Simulation summary

## Cl$_{6}$KV (space group F$\bar{4}$3m, no. 216), uniaxially strained by -1% along [111]
DFT (r2SCAN) results
strain energy: 0.221 meV per atom
σ$_{uniaxial}$ (tensile > 0): -0.166 GPa

## SnSTe (space group R-3m)
LAK results
remark: doubtful: it includes the strain energy of another functional's geometry
E$_{f}$: -0.14 eV per atom

## elemental silicon (space group C2/m, no. 12)
DFT (r2SCAN) results
atomic volume: 21.5 Å³/atom
experiment: Si (Fd-3m): volume = 20.02 Å³/atom (300 K, diffraction)

## BiTi$_{7}$ (space group I4/mmm, no. 139)
DFT (LDA) results
remark: doubtful: it includes the strain energy of another functional's geometry
E$_{f}$: -0.03 eV per atom

## FK$_{3}$Te (space group Pm$\bar{3}$m, no. 221)
SCAN results
electron effective mass: 0.29 m₀

## SiSnTaZr (space group P3m1, no. 156)
PET-MAD-S 1.6 (machine-learned potential) results
atomic volume: 20.5 Å³/atom

## CoFePdPt (space group Pmmm, no. 47)
MACE-MPA-0 (machine-learned potential) results
minimum optical phonon frequency ω$_{min}$ at the Γ point (imaginary modes negative): 106.6 cm^-1

## AsCuN$_{2}$ (space group I$\bar{4}$2d, no. 122)
DFT (LDA) results
remark: doubtful: it includes the strain energy of another functional's geometry
E$_{f}$: 0.24 eV per atom

## FeNi$_{4}$Pd$_{4}$ (space group I4/mmm, no. 139)
AM05 results
electronic DOS in a window of about ±0.2 eV centered on the Fermi energy: 1.105 states/eV per atom
spin polarisation near the Fermi level: -71.84 %
largest local magnetic moment (spin contribution): 3.094 Bohr magnetons

## GaSe$_{2}$Y$_{3}$ (space group C2/c, no. 15)
DFT-PBEsol results
remark: doubtful: it relaxed to a cell whose proportions differ from the given one's by over 8%
electronic DOS in a window of about ±0.4 eV centered on the Fermi energy: 0.347 states/eV per atom
ΔE relative to the Immm configuration: 9.518 meV per atom

## GdScPb (space group I4/mmm)
DFT-PBEsol results
computed band gap: 0.00 eV

## Ni$_{4}$ScZn (space group F$\bar{4}$3m, no. 216), +1.5% (001) biaxial strain
HISS results
computed band gap: 0.00 eV

## Ba3Sr3Pb2SbGe3 (space group C2)
rev-vdW-DF2 results
atomic volume: 35.9 Å³/atom

## MgPbSSe (space group R3m, no. 160)
DFT-PBEsol results
elastic constant C$_{13}$: 46.39 GPa
elastic constant C$_{33}$: 104.0 GPa
elastic constant C$_{44}$: 41.68 GPa
isotropic Poisson ratio (VRH): 0.280
longitudinal wave velocity of the polycrystalline aggregate: 4.143 km s⁻¹
speed of sound (shear waves, polycrystal): 2.292 km s⁻¹

## ordered Cs$_{0.5}$Rb$_{0.5}$KPtTe$_{2}$ (space group C2, no. 5), -0.5% (010) biaxial strain
DFT-PBEsol results
strain energy: 0.353 meV per atom
average of the two in-plane principal stresses (tension taken as positive): -0.336 GPa

## FeRu$_{6}$W (space group P4/mmm, no. 123)
DFT-PBEsol results
remark: not the ground state
computed band gap: 0.00 eV